First-principles data

formula, symmetry, system, theory, remark, result, observed
ε-Ti2N, P42/mnm, -, r2SCAN, -, "phonon-limited in-plane resistivity ρab at room temperature 38.73 μΩ cm; ρc (phonon-limited, 300 K) 13.66 μΩ cm; λ 0.375; mean free path le of conduction electrons at room temperature 5.722 nm", -
LaRu₂P₂, I4/mmm, -, PBEsol, -, "phonon-limited in-plane resistivity ρab at room temperature 68.93 μΩ cm; ρc (phonon-limited, 300 K) 18.64 μΩ cm; λ 0.679; mean free path le of conduction electrons at room temperature 3.893 nm", "resistivity 110 μΩ cm (in the basal plane, 300 K, as recorded in the Material Properties Open Database)"
AgCuAl, P3m1, cell parameters taken from PtCuAl, PBEsol, -, "phonon-limited in-plane resistivity ρab at room temperature 6.986 μΩ cm; ρc (phonon-limited, 300 K) 5.696 μΩ cm; λ 0.320; mean free path le of conduction electrons at room temperature 14.93 nm", -
ordered Ti₀.₂₅Zr₀.₇₅N, P4/mmm, -, PBEsol, -, "phonon-limited in-plane resistivity ρab at room temperature 23.08 μΩ cm; ρc (phonon-limited, 300 K) 18.83 μΩ cm; λ 1.021; mean free path le of conduction electrons at room temperature 3.729 nm", -
γ-CuTi-type TiAg, -, -, PBEsol, -, "phonon-limited in-plane resistivity ρab at room temperature 8.811 μΩ cm; ρc (phonon-limited, 300 K) 14.46 μΩ cm; mean free path le of conduction electrons at room temperature 19.79 nm", -
fcc Cu, -, "+2.25% biaxial strain in (001), no Poisson relaxation", PBEsol, -, "phonon-limited in-plane resistivity ρab at room temperature 1.907 μΩ cm; ρc (phonon-limited, 300 K) 1.917 μΩ cm; λ 0.132; mean free path le of conduction electrons at room temperature 36.24 nm", "unstrained Cu (Fm-3m): electron–phonon coupling constant 0.08 (femtosecond pump-probe reflectivity); unstrained Cu (fcc, Fm-3m): resistivity 1.7 μΩ cm (293 K), resistivity 1.72 μΩ cm (293 K)"
Ti2CS, P63/mmc, at 10 GPa, PBEsol, -, "phonon-limited in-plane resistivity ρab at room temperature 11.87 μΩ cm; ρc (phonon-limited, 300 K) 13.54 μΩ cm; λ 0.113; mean free path le of conduction electrons at room temperature 23.61 nm", "Ti2CS (211 MAX phase, P63/mmc) at ambient pressure: resistivity 52 μΩ cm (300 K); Ti2CS (MAX phase, P63/mmc) at ambient pressure: resistivity 52 μΩ cm (300 K, residual resistivity ratio 2.3)"
AlB2-type TiB₂, -, -, r2SCAN, -, "phonon-limited in-plane resistivity ρab at room temperature 6.358 μΩ cm; ρc (phonon-limited, 300 K) 8.016 μΩ cm; λ 0.124; mean free path le of conduction electrons at room temperature 37.47 nm", "resistivity 7.4 μΩ cm (polycrystal, 99% dense, 298 K, four-point ac impedance), resistivity 6.5 μΩ cm (single crystal, along c, 293 K)"
AlB2-type VB2, P6/mmm, -, PBEsol, -, "phonon-limited in-plane resistivity ρab at room temperature 8.430 μΩ cm; ρc (phonon-limited, 300 K) 6.330 μΩ cm; λ 0.307; mean free path le of conduction electrons at room temperature 9.885 nm", "resistivity 13 μΩ cm, resistivity 23 μΩ cm (298 K)"
hcp Sc, -, at a pressure of 4.5 GPa, r2SCAN, -, "phonon-limited in-plane resistivity ρab at room temperature 82.43 μΩ cm; ρc (phonon-limited, 300 K) 32.31 μΩ cm; λ 0.693; mean free path le of conduction electrons at room temperature 1.802 nm", "Sc (P63/mmc) at ambient pressure: resistivity 70.9 μΩ cm (in the basal plane, 295 K, handbook value); Sc (α, P63/mmc) at ambient pressure: resistivity 26.9 μΩ cm (single crystal, along c, 298 K)"
rock-salt TiC, -, (001) in-plane biaxial strain of +1.2%, r2SCAN, -, "phonon-limited in-plane resistivity ρab at room temperature 13.29 μΩ cm; ρc (phonon-limited, 300 K) 12.21 μΩ cm; λ 0.216; mean free path le of conduction electrons at room temperature 21.09 nm", "unstrained TiC (Fm-3m): resistivity 60 μΩ cm (298 K); unstrained TiC (face-centred cubic, Fm-3m): resistivity 68 μΩ cm (298 K)"
B2 LuAu, Pm-3m, -1.5% biaxial strain in the (001) plane, PBEsol, -, "phonon-limited in-plane resistivity ρab at room temperature 18.28 μΩ cm; ρc (phonon-limited, 300 K) 18.25 μΩ cm; λ 0.446; mean free path le of conduction electrons at room temperature 6.460 nm", -
MAX-phase Ta₂GaC, -, -, PBEsol, -, "phonon-limited in-plane resistivity ρab at room temperature 13.93 μΩ cm; ρc (phonon-limited, 300 K) 43.01 μΩ cm; λ 0.394; mean free path le of conduction electrons at room temperature 7.814 nm", -
B2 ScRu, Pm-3m, +0.5% biaxial strain in the (001) plane, PBEsol, "doubtful: the k-mesh, or the interpolation on it, may be too coarse", "phonon-limited in-plane resistivity ρab at room temperature 8.006 μΩ cm; ρc (phonon-limited, 300 K) 8.339 μΩ cm; λ 0.431; mean free path le of conduction electrons at room temperature 9.154 nm", -
rock-salt LaS, Fm-3m, "+2% biaxial strain in the (001) plane, other dimensions held", r2SCAN, -, "phonon-limited in-plane resistivity ρab at room temperature 23.30 μΩ cm; ρc (phonon-limited, 300 K) 20.25 μΩ cm; λ 0.492; mean free path le of conduction electrons at room temperature 5.483 nm", unstrained LaS (Fm-3m): resistivity 25 μΩ cm (295 K)
fcc Ir, Fm-3m, +3% biaxial strain in the (001) plane, PBEsol, -, "phonon-limited in-plane resistivity ρab at room temperature 5.572 μΩ cm; ρc (phonon-limited, 300 K) 6.010 μΩ cm; λ 0.482; mean free path le of conduction electrons at room temperature 7.085 nm", "unstrained Ir (Fm-3m): resistivity 5.3 μΩ cm (298 K, near room temperature), electron–phonon coupling constant 0.33 (by McMillan's formula, from Tc and Debye temperature, assuming mu* = 0.13)"
NiAs-type CuSn, -, -, PBEsol, -, "phonon-limited in-plane resistivity ρab at room temperature 5.002 μΩ cm; ρc (phonon-limited, 300 K) 6.702 μΩ cm; λ 0.319; mean free path le of conduction electrons at room temperature 17.05 nm", -
TiSb2, I4/mcm, +0.5% biaxial strain in the (001) plane, PBEsol, doubtful, "phonon-limited in-plane resistivity ρab at room temperature 54.78 μΩ cm; ρc (phonon-limited, 300 K) 35.20 μΩ cm; λ 0.098; mean free path le of conduction electrons at room temperature 17.20 nm", -
Ti2AlN, P63/mmc, +1.2% biaxial strain in the (0001) plane, PBEsol, -, "phonon-limited in-plane resistivity ρab at room temperature 16.96 μΩ cm; ρc (phonon-limited, 300 K) 22.52 μΩ cm; λ 0.266; mean free path le of conduction electrons at room temperature 8.453 nm", "unstrained Ti2AlN (MAX phase, P63/mmc): resistivity 25 μΩ cm (300 K, residual resistivity ratio 8.5); unstrained Ti2AlN (P63/mmc): resistivity 25 μΩ cm (300 K, residual resistivity ratio 8.6)"
Ta, Im3̄m, (001) in-plane biaxial strain of +0.75%, r2SCAN, -, "phonon-limited in-plane resistivity ρab at room temperature 14.94 μΩ cm; ρc (phonon-limited, 300 K) 14.46 μΩ cm; λ 1.038; mean free path le of conduction electrons at room temperature 3.290 nm", "unstrained Ta (Im-3m): resistivity 13.5 μΩ cm (bulk), resistivity 12.45 μΩ cm (293 K), electron–phonon coupling constant 0.69 (tunnelling)"
bcc Li, -, (001) in-plane biaxial strain of -0.8%, r2SCAN, -, "phonon-limited in-plane resistivity ρab at room temperature 10.02 μΩ cm; ρc (phonon-limited, 300 K) 9.601 μΩ cm; λ 0.432; mean free path le of conduction electrons at room temperature 12.88 nm", "unstrained Li (Im-3m): resistivity 8.55 μΩ cm (273 K, conductivity), resistivity 8.5 μΩ cm (273 K, ideal part, residual resistivity excluded); unstrained Li (phase not stated): electron–phonon coupling constant 0.4 (recommended thermodynamic lambda)"
Pd, Fm-3m, -2% biaxial strain in the (001) plane, PBEsol, -, "phonon-limited in-plane resistivity ρab at room temperature 8.134 μΩ cm; ρc (phonon-limited, 300 K) 7.818 μΩ cm; λ 0.355; mean free path le of conduction electrons at room temperature 7.360 nm", "unstrained Pd (Fm-3m): resistivity 11 μΩ cm (bulk), resistivity 10.8 μΩ cm (293 K)"
TaWN, P3m1, -, PBEsol, -, "phonon-limited in-plane resistivity ρab at room temperature 40.86 μΩ cm; ρc (phonon-limited, 300 K) 27.92 μΩ cm; λ 1.647; mean free path le of conduction electrons at room temperature 1.984 nm", -
Pt2In3, P-3m1, -, PBEsol, -, "phonon-limited in-plane resistivity ρab at room temperature 8.396 μΩ cm; ρc (phonon-limited, 300 K) 15.19 μΩ cm; λ 0.223; mean free path le of conduction electrons at room temperature 19.00 nm", -
hexagonal ReB₂, -, at a pressure of 12 GPa, PBEsol, -, "phonon-limited in-plane resistivity ρab at room temperature 10.62 μΩ cm; ρc (phonon-limited, 300 K) 2.467 μΩ cm; λ 0.211; mean free path le of conduction electrons at room temperature 20.16 nm", -
MoNb₂N₃, P6̄m2, -, r2SCAN, -, "phonon-limited in-plane resistivity ρab at room temperature 51.30 μΩ cm; ρc (phonon-limited, 300 K) 61.15 μΩ cm; λ 1.403; mean free path le of conduction electrons at room temperature 4.116 nm", -
TiAu, P4/nmm, cell parameters taken from TiCu, r2SCAN, -, "phonon-limited in-plane resistivity ρab at room temperature 7.390 μΩ cm; ρc (phonon-limited, 300 K) 19.69 μΩ cm; λ 0.197; mean free path le of conduction electrons at room temperature 13.74 nm", -